* cubic Co3Si (Pm-3m, No. 221), under biaxial strain of +1.5% in the (111) plane: HSE06 density of states within about 0.2 eV of the Fermi energy 0.273 states/eV per atom, near-E_F spin polarization -3.93 %, highest spin moment of any atom 1.772 Bohr magnetons, elastic strain energy 6.033 meV/atom, mean in-plane stress (negative in compression) 5.343 GPa
* orthorhombic TaIr5 (Cmmm, No. 65): PBEsol density of states within about 0.2 eV of the Fermi energy 0.603 states/eV per atom, polycrystalline shear modulus in the Voigt-Reuss-Hill approximation 218.3 GPa, polycrystalline Young's modulus (Hill) 544.5 GPa, Poisson's ratio ν_H in the Hill approximation 0.247, longitudinal wave velocity of the polycrystalline aggregate 5.457 km s⁻¹, polycrystalline transverse sound velocity 3.163 km s⁻¹
* tetragonal Sc2AsO2 (I4/mmm, No. 139): PBEsol density of states within about 0.2 eV of the Fermi energy 0.130 states/eV per atom, polycrystalline shear modulus in the Voigt-Reuss-Hill approximation 31.79 GPa, polycrystalline Young's modulus (Hill) 85.84 GPa, elastic tensor component C11 179.2 GPa, elastic tensor component C12 100.2 GPa, elastic tensor component C13 36.96 GPa
* orthorhombic Sn2Si2CGe3 (Amm2, No. 38), -4.5% strain applied along the [001] axis: LDA (remark: doubtful: the k-mesh, or the interpolation on it, may be too coarse) density of states within about 0.2 eV of the Fermi energy 0.158 states/eV per atom
* tetragonal BaIrZn3 (I4mm, No. 107): HSE06 density of states within about 0.2 eV of the Fermi energy 0.344 states/eV per atom
* tetragonal TiRhPtAl (I-4m2, No. 119), using the TiCoPtAl cell parameters: r2SCAN (remark: doubtful: the average over energy may be far from the value at the Fermi level itself, and can even change the other way) density of states within about 0.2 eV of the Fermi energy 0.320 states/eV per atom
* Ti2Ru2C3N (Cmmm): PBEsol density of states within about 0.2 eV of the Fermi energy 0.658 states/eV per atom
* cubic PdAl2 (Fm-3m, No. 225), +2.25% shear deformation between [110] and [001]: rSCAN density of states within about 0.2 eV of the Fermi energy 0.368 states/eV per atom, average Fermi velocity 11.00 10⁵ m/s, elastic strain energy 0.847 meV/atom, τ_shear 0.798 GPa
* hexagonal ZrCuSn (P63mc, No. 186): SCAN density of states within about 0.2 eV of the Fermi energy 0.337 states/eV per atom
* tetragonal Nb3Mo2Rh (P4/mmm, No. 123): r2SCAN density of states within about 0.2 eV of the Fermi energy 0.636 states/eV per atom, direction-averaged Drude plasma frequency 4.311 eV, intraband plasma frequency ω_p (E ∥ ab) 4.569 eV, intraband plasma energy for polarisation parallel to the c axis 3.743 eV, direction-averaged ρλ 13.88 10⁻¹⁶ Ω m², (ρλ)_ab 12.30 10⁻¹⁶ Ω m²
* tetragonal Sc4In2C (I4/mmm, No. 139), using the Sc4In2O cell parameters: r2SCAN density of states within about 0.2 eV of the Fermi energy 0.981 states/eV per atom
* tetragonal SrZn2InGa (I4mm, No. 107): PBEsol density of states within about 0.2 eV of the Fermi energy 0.342 states/eV per atom, polycrystalline shear modulus in the Voigt-Reuss-Hill approximation 25.06 GPa, polycrystalline Young's modulus (Hill) 65.23 GPa, elastic tensor component C11 104.3 GPa, elastic tensor component C12 16.24 GPa, elastic tensor component C13 40.94 GPa
* tetragonal Ti7Mo (P4/mmm, No. 123): LDA density of states within about 0.2 eV of the Fermi energy 1.785 states/eV per atom
* monoclinic Co2CuAl5 (Pm, No. 6): BEEF-vdW density of states within about 0.2 eV of the Fermi energy 0.388 states/eV per atom
* L12-ordered Fe3Pt, under biaxial strain of +1.5% in the (111) plane: PBEsol density of states within about 0.2 eV of the Fermi energy 1.163 states/eV per atom, average Fermi velocity 3.044 10⁵ m/s, near-E_F spin polarization -44.17 %, highest spin moment of any atom 2.685 Bohr magnetons, elastic strain energy 5.439 meV/atom, mean in-plane stress (negative in compression) 4.449 GPa [observed: unstrained Fe3Pt (Pm-3m): ordered moment 2.7 μB (for Fe)]
* L10 FePt (P4/mmm): SCAN density of states within about 0.2 eV of the Fermi energy 0.584 states/eV per atom, average Fermi velocity 5.671 10⁵ m/s, near-E_F spin polarization -52.94 %, highest spin moment of any atom 3.240 Bohr magnetons [observed: ordered moment 2.8 μB (for Fe, by neutron diffraction, on a bulk sample)]